At the HSE12 level, rhombohedral VFeF₆ (space group R3̄) (+1% biaxial strain in the (0001) plane) shows a magnetization M of 0.38 Bohr magnetons per atom.
According to PBEsol+SOC, tetragonal RhNiCu (space group P4mm) has a magnetization M of 0.36 Bohr magnetons per atom.
At the DFT (PBEsol) level, monoclinic MgMnSe₂ (space group Cm) (remark: not the ground state) shows a magnetization M of 1.25 Bohr magnetons per atom.
According to r²SCAN+SOC, tetragonal Mn₂CuGe (space group P4/mmm) has a magnetization M of 1.59 Bohr magnetons per atom.
According to rVV10, cubic Mn₃Si (space group Fm3̄m) (-3.6% uniaxial strain along [001], other dimensions held) (remark: doubtful) has a magnetization M of 0.26 Bohr magnetons per atom.
At the optB86b-vdW level, cubic MoCo₃ (space group Pm3̄m) shows a magnetization M of 0.11 Bohr magnetons per atom.
According to optB86b-vdW, monoclinic Mg₂Sc₂MoWO₈ (space group C2/m) (remark: not the ground state; doubtful: the run may have ended in a false, metastable or unconverged electronic or spin state) has a magnetization M of 0.01 Bohr magnetons per atom.
According to hybrid DFT (HSE06), tetragonal Ni₅Au (space group P4/mmm) has a magnetization M of 0.79 Bohr magnetons per atom.
At the DFT (PBEsol) level, tetragonal Pd₃NiZn₂ (space group P4/mmm) shows a magnetization M of 0.11 Bohr magnetons per atom.
According to DFT-LDA, Ca2MnO3 (space group Immm) has a magnetization M of 0.53 Bohr magnetons per atom.
At the MS1 level, hexagonal Fe₂Ge shows a magnetization M of 1.45 Bohr magnetons per atom.
At the DFT-LDA level, monoclinic V₂TaCrNb₂C₆ (space group C2) (remark: not the ground state) shows a magnetization M of 0.00 Bohr magnetons per atom.
At the hybrid DFT (HSE06) level, tetragonal Fe₃Ni₂ (space group I4/mmm) shows a magnetization M of 2.13 Bohr magnetons per atom. Experiment gives Fe0.6Ni0.4 (alloy, Fm-3m) a saturation moment per atom of 1.8 μB (experimental value quoted from Swartzendruber et al.).
At the DFT (PBEsol) level, Co4Ni (space group Immm) shows a magnetization M of 1.42 Bohr magnetons per atom.
According to LDA (VWN), cubic LiNi₇ (space group Fm3̄m) (on the lattice of PtNi7) has a magnetization M of 0.47 Bohr magnetons per atom.
According to DFT (PBEsol), tetragonal Fe₅SiAs (space group P4/mmm) has a magnetization M of 1.27 Bohr magnetons per atom.
At the optB88-vdW level, orthorhombic VMnIrNi (space group Pmmm) (-1% uniaxial strain along [100]) (remark: doubtful) shows a magnetization M of 0.41 Bohr magnetons per atom.
According to hybrid DFT (HSE06), trigonal Fe₂Co₃Ge (space group P3̄m1) has a magnetization M of 1.83 Bohr magnetons per atom.
At the DFT (PBEsol) level, orthorhombic SrMn₂NAs (space group Cmcm) shows a magnetization M of 0.00 Bohr magnetons per atom.
At the DFT (PBEsol) level, tetragonal PtRuCuAl (space group P4₂/mmc) shows a magnetization M of 0.12 Bohr magnetons per atom.
According to AM05, cubic YCo₄Ga (space group F4̄3m) (-3% uniaxial strain along [001], other dimensions held) has a magnetization M of 0.72 Bohr magnetons per atom. When unstrained YCo4Ga (alloy, P6/mmm) is measured, the saturation moment per atom is 0.7167 μB (4 K, magnetisation to 9 T).
According to DFT (r2SCAN), triclinic CaReBr₅Cl (space group P1) (remark: not the ground state) has a magnetization M of 0.38 Bohr magnetons per atom.
At the r²SCAN+rVV10 level, 2H-VTe₂ shows a magnetization M of 0.33 Bohr magnetons per atom.
At the DFT (PBEsol) level, orthorhombic W₃Mn (space group Cmmm) shows a magnetization M of 0.37 Bohr magnetons per atom.